Relaxed structures from a DFT study of B on O's site in BeO (P63mc)

They can include metastable forms, forms that only their symmetry keeps from distorting, and reference structures, such as a clean host or a free molecule. Many lattices were held, and may come from another functional.

A supercell with the defect (1 B, 36 Be and 35 O atoms, charge -3), relaxed in r2SCAN:
72
Lattice="8.0785 0 0 4.0393 6.9962 0 0 0 8.7474" pbc="T T T"
Be 2.687 1.543 0.002
Be 5.403 1.543 0.002
Be 8.084 1.504 0.039
Be 6.757 3.859 0.007
Be 9.412 3.859 0.007
Be 5.417 6.235 0.006
Be 8.084 6.202 0.007
Be 10.751 6.235 0.007
Be 4.045 3.892 0.057
O 2.8 1.547 1.632
O 5.29 1.547 1.632
O 4.045 3.782 1.608
O 6.728 3.901 1.633
O 9.441 3.901 1.633
O 5.537 6.169 1.613
O 10.632 6.169 1.614
O 8.084 6.191 1.66
B 8.084 1.352 1.779
Be 2.721 3.128 2.147
Be 5.363 3.128 2.147
Be 8.081 3.051 2.142
Be 4.042 6.423 2.127
Be 1.535 0.803 2.198
Be 4.042 0.764 2.187
Be 6.549 0.803 2.198
Be 6.742 5.393 2.193
Be 9.42 5.393 2.193
Be 8.084 1.515 3.544
O 2.706 3.137 3.833
O 5.377 3.137 3.833
O 4.042 5.561 3.842
O 1.49 0.749 3.925
O 6.594 0.749 3.924
O 4.042 0.783 3.852
O 8.081 3.183 3.876
O 6.743 5.433 3.857
O 9.419 5.433 3.857
Be 4.045 3.975 4.284
Be 2.719 1.579 4.399
Be 5.37 1.579 4.399
Be 6.753 3.871 4.372
Be 9.415 3.871 4.372
Be 5.403 6.241 4.394
Be 8.084 6.216 4.368
Be 10.765 6.241 4.394
O 2.728 1.582 6.036
O 5.362 1.582 6.036
O 4.045 3.913 6.009
O 6.728 3.887 6.026
O 9.441 3.888 6.026
O 5.401 6.201 6.041
O 8.084 6.222 6.024
O 10.768 6.201 6.041
O 8.084 1.545 6.141
Be 1.325 0.8 6.534
Be 6.758 0.8 6.534
Be 8.081 3.059 6.544
Be 4.042 0.789 6.573
Be 2.703 3.126 6.559
Be 5.381 3.126 6.559
Be 6.735 5.434 6.565
Be 9.428 5.434 6.565
Be 4.042 5.455 6.572
O 1.417 0.746 8.146
O 6.666 0.746 8.146
O 4.042 0.763 8.204
O 2.693 3.111 8.197
O 5.39 3.111 8.197
O 8.081 3.137 8.178
O 6.751 5.427 8.194
O 9.411 5.427 8.194
O 4.042 5.452 8.22

A supercell with the defect (1 B, 96 Be and 95 O atoms, charge -3), relaxed in r2SCAN:
192
Lattice="10.7714 0 0 5.3857 9.3283 0 0 0 13.1211" pbc="T T T"
Be 2.68 1.54 0.001
Be 5.387 1.547 0.004
Be 8.093 1.54 0.001
Be 10.773 1.507 0.045
Be 4.033 3.887 0.015
Be 6.741 3.887 0.015
Be 9.445 3.857 0.011
Be 12.1 3.857 0.01
Be 8.085 6.21 0.004
Be 10.773 6.202 0.003
Be 13.461 6.21 0.004
Be 9.428 8.54 0.005
Be 12.118 8.54 0.005
Be 6.752 8.567 0.007
Be 14.793 8.568 0.007
Be 5.387 6.223 0.051
O 2.84 1.563 1.634
O 5.387 1.551 1.649
O 7.934 1.563 1.634
O 9.4 3.935 1.636
O 12.144 3.935 1.636
O 5.387 6.081 1.6
O 8.097 6.199 1.644
O 13.449 6.199 1.645
O 6.888 8.5 1.61
O 14.656 8.501 1.61
O 4.032 3.871 1.652
O 6.742 3.871 1.652
O 10.773 6.214 1.653
O 9.458 8.533 1.656
O 12.087 8.533 1.656
B 10.773 1.369 1.779
Be 5.387 8.752 2.133
Be 1.545 0.808 2.199
Be 4.086 0.768 2.193
Be 6.689 0.768 2.193
Be 9.229 0.807 2.198
Be 2.676 3.099 2.177
Be 5.388 3.118 2.173
Be 8.1 3.099 2.177
Be 10.774 3.071 2.158
Be 9.422 5.429 2.186
Be 12.125 5.429 2.186
Be 4.073 5.461 2.157
Be 6.702 5.461 2.157
Be 8.097 7.731 2.196
Be 13.449 7.731 2.195
Be 10.773 7.757 2.189
Be 10.772 1.517 3.549
O 2.706 3.121 3.85
O 5.388 3.122 3.84
O 8.069 3.121 3.85
O 4.044 5.467 3.834
O 6.731 5.467 3.834
O 5.387 7.889 3.849
O 1.496 0.745 3.927
O 9.279 0.745 3.927
O 4.076 0.778 3.857
O 6.699 0.778 3.857
O 10.773 3.193 3.886
O 9.422 5.45 3.85
O 12.124 5.45 3.85
O 8.104 7.757 3.858
O 10.773 7.766 3.852
O 13.443 7.757 3.858
Be 5.387 6.312 4.279
Be 2.717 1.567 4.411
Be 5.387 1.563 4.377
Be 8.057 1.566 4.41
Be 4.041 3.912 4.355
Be 6.733 3.912 4.354
Be 9.442 3.871 4.378
Be 12.104 3.872 4.379
Be 8.081 6.221 4.366
Be 10.773 6.208 4.368
Be 13.464 6.221 4.366
Be 6.743 8.578 4.394
Be 9.427 8.551 4.373
Be 12.118 8.551 4.373
Be 14.802 8.578 4.394
O 5.387 1.567 6.04
O 4.048 3.903 6.026
O 6.726 3.903 6.026
O 9.414 3.895 6.047
O 12.131 3.895 6.047
O 5.387 6.24 6.01
O 8.081 6.221 6.034
O 10.773 6.219 6.034
O 13.464 6.221 6.034
O 9.431 8.556 6.038
O 12.114 8.556 6.038
O 2.722 1.575 6.065
O 8.052 1.575 6.065
O 6.745 8.546 6.063
O 14.8 8.546 6.063
O 10.773 1.554 6.19
Be 1.321 0.801 6.542
Be 9.454 0.801 6.542
Be 10.773 3.072 6.539
Be 4.052 5.46 6.54
Be 6.723 5.46 6.54
Be 4.042 0.786 6.568
Be 6.732 0.786 6.568
Be 2.697 3.121 6.563
Be 5.388 3.124 6.553
Be 8.078 3.121 6.563
Be 9.424 5.436 6.557
Be 12.122 5.436 6.558
Be 5.387 7.787 6.55
Be 8.078 7.779 6.562
Be 10.773 7.774 6.558
Be 13.468 7.779 6.562
O 1.371 0.77 8.239
O 4.052 0.776 8.219
O 6.723 0.776 8.219
O 9.404 0.77 8.239
O 2.702 3.119 8.218
O 5.388 3.115 8.213
O 8.074 3.119 8.218
O 10.773 3.133 8.236
O 4.044 5.447 8.209
O 6.731 5.447 8.208
O 9.426 5.448 8.215
O 12.12 5.448 8.215
O 5.387 7.773 8.214
O 8.09 7.769 8.217
O 10.773 7.772 8.214
O 13.456 7.769 8.217
Be 2.697 1.555 8.744
Be 8.077 1.555 8.744
Be 10.773 1.555 8.716
Be 4.041 3.893 8.748
Be 6.733 3.893 8.748
Be 9.43 3.887 8.747
Be 12.116 3.887 8.747
Be 5.387 6.227 8.749
Be 8.08 6.218 8.745
Be 10.773 6.216 8.747
Be 13.465 6.218 8.745
Be 9.428 8.55 8.748
Be 12.118 8.55 8.748
Be 6.736 8.552 8.744
Be 14.81 8.552 8.744
Be 5.387 1.557 8.752
O 10.773 1.549 10.371
O 2.712 1.56 10.38
O 5.387 1.557 10.396
O 8.062 1.56 10.38
O 4.045 3.887 10.395
O 6.729 3.887 10.395
O 9.417 3.887 10.388
O 12.128 3.888 10.388
O 5.387 6.214 10.396
O 8.082 6.212 10.389
O 10.773 6.215 10.393
O 13.464 6.212 10.389
O 6.736 8.531 10.382
O 9.431 8.547 10.392
O 12.115 8.547 10.392
O 14.809 8.531 10.382
Be 1.355 0.771 10.91
Be 4.041 0.776 10.939
Be 6.734 0.776 10.939
Be 9.42 0.771 10.91
Be 2.695 3.105 10.939
Be 5.388 3.112 10.943
Be 8.08 3.105 10.939
Be 10.773 3.098 10.927
Be 4.041 5.441 10.943
Be 6.734 5.441 10.943
Be 9.426 5.432 10.94
Be 12.12 5.432 10.94
Be 8.08 7.768 10.936
Be 10.773 7.768 10.939
Be 13.466 7.768 10.936
Be 5.387 7.774 10.952
O 1.404 0.75 12.494
O 9.371 0.75 12.494
O 10.773 3.127 12.528
O 4.056 0.764 12.572
O 6.719 0.764 12.572
O 2.697 3.103 12.575
O 5.388 3.107 12.584
O 8.078 3.103 12.575
O 4.028 5.434 12.568
O 6.747 5.434 12.568
O 9.431 5.437 12.572
O 12.115 5.437 12.573
O 5.387 7.776 12.585
O 8.103 7.754 12.562
O 10.773 7.761 12.578
O 13.443 7.754 12.562

A supercell with the defect (1 B, 36 Be and 35 O atoms, charge -3), relaxed in HSE06 with r2SCAN's correction to the forces for the k-mesh:
72
Lattice="8.0527 0 0 4.0263 6.9738 0 0 0 8.7199" pbc="T T T"
Be 2.677 1.539 0.003
Be 5.386 1.539 0.003
Be 8.058 1.499 0.028
Be 6.735 3.847 0.008
Be 9.382 3.847 0.008
Be 5.396 6.218 0.01
Be 8.058 6.183 0.008
Be 10.72 6.218 0.01
Be 4.032 3.878 0.055
O 2.792 1.542 1.627
O 5.273 1.542 1.627
O 4.032 3.772 1.604
O 6.708 3.887 1.629
O 9.409 3.887 1.629
O 5.522 6.152 1.613
O 10.595 6.152 1.613
O 8.059 6.171 1.656
B 8.058 1.345 1.769
Be 8.055 3.043 2.139
Be 2.71 3.113 2.14
Be 5.348 3.114 2.14
Be 4.029 6.389 2.141
Be 1.532 0.792 2.194
Be 4.029 0.76 2.181
Be 6.526 0.792 2.194
Be 6.725 5.375 2.188
Be 9.386 5.375 2.188
Be 8.058 1.509 3.531
O 4.029 0.78 3.84
O 2.697 3.128 3.821
O 5.36 3.128 3.821
O 6.722 5.416 3.846
O 9.388 5.416 3.846
O 4.029 5.546 3.823
O 1.484 0.748 3.908
O 6.573 0.748 3.908
O 8.055 3.171 3.861
Be 4.032 3.962 4.272
Be 2.712 1.576 4.384
Be 5.351 1.576 4.384
Be 6.73 3.859 4.358
Be 9.386 3.859 4.358
Be 5.388 6.221 4.38
Be 8.058 6.197 4.357
Be 10.729 6.221 4.38
O 2.719 1.577 6.015
O 5.345 1.577 6.015
O 4.032 3.902 5.987
O 6.707 3.876 6.006
O 9.41 3.876 6.006
O 5.384 6.182 6.02
O 8.059 6.203 6.006
O 10.733 6.182 6.02
O 8.059 1.54 6.117
Be 1.323 0.798 6.51
Be 6.735 0.798 6.51
Be 2.694 3.117 6.538
Be 5.364 3.117 6.538
Be 8.055 3.052 6.523
Be 6.713 5.417 6.545
Be 9.398 5.417 6.545
Be 4.029 0.787 6.553
Be 4.029 5.44 6.552
O 1.411 0.745 8.117
O 6.646 0.746 8.117
O 4.029 0.761 8.178
O 2.685 3.102 8.17
O 5.372 3.102 8.17
O 8.055 3.126 8.15
O 4.029 5.435 8.194
O 6.728 5.41 8.17
O 9.382 5.41 8.17

A supercell with the defect (1 B, 36 Be and 35 O atoms, charge -3), relaxed in PBEsol with r2SCAN's correction to the forces for the k-mesh:
72
Lattice="8.0834 0 0 4.0417 7.0004 0 0 0 8.7516" pbc="T T T"
Be 2.687 1.547 0.003
Be 5.408 1.547 0.003
Be 8.089 1.505 0.025
Be 6.761 3.862 0.008
Be 9.417 3.862 0.008
Be 5.414 6.246 0.013
Be 8.089 6.207 0.009
Be 10.764 6.246 0.013
Be 4.047 3.896 0.057
O 2.803 1.551 1.633
O 5.292 1.551 1.633
O 4.048 3.796 1.616
O 6.736 3.9 1.635
O 9.443 3.9 1.635
O 5.547 6.173 1.621
O 10.632 6.173 1.621
O 8.089 6.195 1.664
B 8.089 1.343 1.773
Be 8.086 3.049 2.144
Be 2.718 3.126 2.149
Be 5.37 3.126 2.149
Be 1.539 0.791 2.204
Be 4.044 0.762 2.191
Be 6.549 0.791 2.204
Be 6.755 5.393 2.199
Be 9.417 5.394 2.199
Be 4.045 6.399 2.16
Be 8.089 1.511 3.547
O 2.707 3.14 3.835
O 5.38 3.14 3.835
O 4.044 5.569 3.829
O 6.597 0.75 3.924
O 1.491 0.75 3.923
O 4.044 0.783 3.854
O 8.086 3.181 3.873
O 6.748 5.436 3.86
O 9.423 5.435 3.86
Be 4.047 3.978 4.285
Be 2.725 1.584 4.4
Be 5.37 1.584 4.4
Be 6.756 3.872 4.374
Be 9.422 3.872 4.374
Be 5.41 6.243 4.396
Be 8.089 6.221 4.375
Be 10.768 6.243 4.396
O 2.731 1.584 6.037
O 5.365 1.584 6.037
O 4.048 3.919 6.006
O 6.733 3.891 6.028
O 9.446 3.891 6.028
O 5.405 6.205 6.04
O 8.089 6.227 6.029
O 10.774 6.204 6.04
O 8.09 1.546 6.126
Be 1.329 0.802 6.528
Be 6.759 0.802 6.528
Be 8.086 3.064 6.542
Be 4.044 0.79 6.579
Be 2.705 3.131 6.562
Be 5.384 3.131 6.562
Be 6.739 5.439 6.57
Be 9.433 5.439 6.57
Be 4.044 5.462 6.577
O 1.415 0.751 8.143
O 6.672 0.751 8.143
O 4.044 0.765 8.21
O 2.697 3.116 8.2
O 5.391 3.116 8.2
O 8.086 3.137 8.177
O 6.753 5.432 8.2
O 9.419 5.432 8.2
O 4.044 5.457 8.224
